First-principles data

r²SCAN+SOC gives orthorhombic Li$_{2}$Ga (Cmcm) (-1% uniaxial strain along [010]) a calculated band gap E$_{g}$ of 0.00 eV.
r²SCAN predicts that trigonal CsGaSbH (P3m1) (remark: doubtful) has a hole effective mass (harmonic mean over directions) of 0.127 m_0.
r²SCAN predicts that BeCdGeTe4 (I-4) has a formation enthalpy of -0.30 eV/atom.
r²SCAN gives hexagonal Ca$_{7}$Be (P$\bar{6}$m2) a formation enthalpy of 0.27 eV/atom.
HSE predicts that tetragonal Ca$_{2}$NiIn (P4/mmm) has a near-Fermi-level density of states (DOS, window half-width ≈ 0.4 eV) of 0.485 states/eV per atom and a frequency of the highest optical mode at Γ in the computed cell of 206.4 1/cm.
PET-MAD-S 1.6 (machine-learned potential) gives Nb4RuMo3 (P4/mmm) a cell volume per atom of 16.6 A^3/atom.
HSE predicts that Ba2ZrPdO6 (Fm-3m) has a longitudinal wave velocity of the polycrystalline aggregate of 6.634 km s⁻¹, an aggregate shear-wave velocity V$_{S}$ of 3.838 km s⁻¹ and a Θ$_{D}$ (elastic) of 532.1 K.
r²SCAN gives tetragonal Ca$_{2}$RhAgN (P4/mmm) a near-Fermi-level density of states (DOS, window half-width ≈ 0.4 eV) of 0.366 states/eV per atom.
DD-r²SCANH predicts that α-elemental nitrogen (Pa$\bar{3}$) has a calculated E$_{g}$^dir of 14.88 eV. When N2 (Pa-3) is measured, the optical gap is 8.5 eV (film, 6 K, VUV absorption).
HSE predicts that cubic CaMg$_{2}$La (Fm$\bar{3}$m) has a formation enthalpy of -0.15 eV/atom.
GGA-PBEsol predicts that monoclinic cesium bisulfide (P2$_{1}$/m) has a static dielectric constant κ of 13.0.
SevenNet-0 (machine-learned potential) gives rhombohedral In$_{3}$Al$_{2}$P$_{2}$Sb$_{3}$ (R3m) (+3% biaxial strain in the (0001) plane, other dimensions held) (remark: without LO-TO splitting) a highest Γ-point phonon frequency of 402 1/cm.